DFT results

| Formula | Symmetry | System | Theory | Remark | Result | measured |
|---|---|---|---|---|---|---|
| trigonal ordered Ga0.75Al0.25As | P3m1 | (11-20) facet, 6.1 Å thin film | CHGNet 0.3.0+D3(BJ) (machine-learned potential) | - | surface formation energy 0.54 J/m2 | - |
| trigonal WTaSe3Te | P3m1 | neutral Te_i center, 24-site supercell, all Δμ = 0 relative to the elemental phases | DFT-LDA | doubtful: it includes the strain energy of another functional's geometry | defect formation energy 2.34 eV | - |
| cubic Be4NiSi | F-43m | - | GGA-PBE | doubtful | DOS near EF (about ±0.4 eV) 0.260 states/eV per atom | - |
| tetragonal BaCu2S2 | - | (100) facet, 5.8 Å thin film | PET-MAD-S 1.6 (machine-learned potential) | - | surface formation energy 0.89 J/m2 | - |
| rhombohedral ordered Mg0.2Zn0.8O | R3m | neutral v_Zn center (site 2 of 4), cell size N_atoms = 30 | RPBE+D3 | doubtful: the moment doesn't fit the electron count, so bands are partly filled on this k-mesh | calculated maximum bandgap in the neighbourhood of the Fermi energy 1.196 eV; calculated E_LUMO − E_HOMO 0.000 eV | Mg0.2Zn0.8O (wurtzite, P63mc): band gap = 3.58 eV (film, 300 K, UV-Vis transmittance and reflectance) |
| BaZnAsF | P4/nmm | (100) surface, 6.3 Å film | GGA-PBEsol | - | conduction band minimum below the vacuum level 2.89 eV | - |
| monoclinic TiPtNi2Si4 | Pm | - | PW91 | - | DOS near EF (about ±0.4 eV) 0.559 states/eV per atom | - |
| orthorhombic ZrPtSi2 | Pmc2_1 | neutral Pt_Zr center, 32-site supercell, all Δμ = 0 relative to the elemental phases | PET-MAD-S 1.6 (machine-learned potential) | - | defect formation energy 0.13 eV | - |